DFT results

1. AuCu₃Sn₄ in C2/m, No. 12, (010) slab, 8.4 Å film: PBEsol density of states within about 0.2 eV of the Fermi energy 0.455 states/eV per atom
2. MgAl₂, (0001)-oriented slab, about 7 Å thick ({111} on the underlying cubic axes): rSCAN (remark: doubtful) density of states within about 0.2 eV of the Fermi energy 0.572 states/eV per atom
3. L11 NiCu, (112̄0) slab, 3.7 Å film: optB88-vdW density of states within about 0.2 eV of the Fermi energy 1.648 states/eV per atom
4. RuNi in P4/mmm, No. 123, (101) slab, 10.6 Å film: BLYP density of states within about 0.2 eV of the Fermi energy 1.516 states/eV per atom
5. W2GeSi3 in Amm2: MS2 (remark: doubtful) density of states within about 0.2 eV of the Fermi energy 0.123 states/eV per atom
6. VTaC₂ in R3̄m, No. 166, (101̄0) slab, 3.6 Å film: r²SCAN density of states within about 0.2 eV of the Fermi energy 0.534 states/eV per atom
7. TaW2Mo in Cmm2, (010) surface, 6.8 Å film: r²SCAN density of states within about 0.2 eV of the Fermi energy 0.875 states/eV per atom
8. LiAg₂, (001)-oriented slab, about 14 Å thick ({0001} on the underlying hexagonal axes): PBEsol density of states within about 0.2 eV of the Fermi energy 0.300 states/eV per atom
9. HfVS₄ in P2/m, No. 10: PBE density of states within about 0.2 eV of the Fermi energy 0.463 states/eV per atom, spin polarization ratio near the Fermi energy 85.30 %, maximum local spin moment 0.988 μB
10. TiHfCN in R3m, No. 160, (112̄0) slab, 9.5 Å film: PBEsol density of states within about 0.2 eV of the Fermi energy 0.402 states/eV per atom
11. MAX-phase Ti₂AlN: PBE density of states within about 0.2 eV of the Fermi energy 0.477 states/eV per atom
12. HfSn2 in P6222, (0001) surface, 10.3 Å film: PBE density of states within about 0.2 eV of the Fermi energy 0.681 states/eV per atom
13. TaMo in Pm-3m, (110) surface, 4.5 Å film: PBE density of states within about 0.2 eV of the Fermi energy 1.301 states/eV per atom
14. Al₂MnCu in P4/mmm, No. 123, (110) slab, 6.0 Å film: PBE density of states within about 0.2 eV of the Fermi energy 0.506 states/eV per atom, spin polarization ratio near the Fermi energy -46.03 %, maximum local spin moment 3.066 μB
15. CaAg₂P₂ in I4/mmm, No. 139, (100) slab, 8.4 Å film: PBE (remark: doubtful) density of states within about 0.2 eV of the Fermi energy 0.269 states/eV per atom
16. MnFe₂Co₂ in C2/m, No. 12, (001) slab, 9.1 Å film: PBE density of states within about 0.2 eV of the Fermi energy 1.006 states/eV per atom, spin polarization ratio near the Fermi energy -11.98 %, maximum local spin moment 2.774 μB
17. Co₂B in I4/mcm, No. 140: PBE density of states within about 0.2 eV of the Fermi energy 1.021 states/eV per atom, spin polarization ratio near the Fermi energy -50.10 %, maximum local spin moment 1.018 μB [experiment: ordered moment = 0.8 μB (tetragonal CuAl2-type, for Co)]
18. body-centered cubic K, (001) slab, 13.0 Å film: PBEsol (remark: doubtful: the k-mesh, or the interpolation on it, may be too coarse) density of states within about 0.2 eV of the Fermi energy 0.821 states/eV per atom
19. Fe₂CoNi in P4/mmm, No. 123, (110) slab, 8.1 Å film: BLYP (remark: doubtful: the cells may differ in a second way, such as a distortion that only some of them made, so their differences needn't come from the stated change) density of states within about 0.2 eV of the Fermi energy 0.788 states/eV per atom, spin polarization ratio near the Fermi energy -61.37 %
20. FePdSi₄ in R3̄m, No. 166, (112̄0) slab, 3.8 Å film: r²SCAN+rVV10 density of states within about 0.2 eV of the Fermi energy 0.428 states/eV per atom, spin polarization ratio near the Fermi energy -15.16 %, maximum local spin moment 1.617 μB
21. Pd₂GeSi in Pmc2₁, No. 26, (010) slab, 18.5 Å film: PBE density of states within about 0.2 eV of the Fermi energy 0.379 states/eV per atom
22. Ta₂RuCo in P4/mmm, No. 123, (110) slab, 8.5 Å film: PBE+rVV10L density of states within about 0.2 eV of the Fermi energy 0.933 states/eV per atom
23. 1T-TaS2 in P-3m1: PBEsol density of states within about 0.2 eV of the Fermi energy 0.471 states/eV per atom, average Fermi velocity 5.548 10⁵ m/s
24. CdI2-type PtSe₂, 2D form, 4 layers: PBE+D3(BJ) (remark: doubtful) density of states within about 0.2 eV of the Fermi energy 0.184 states/eV per atom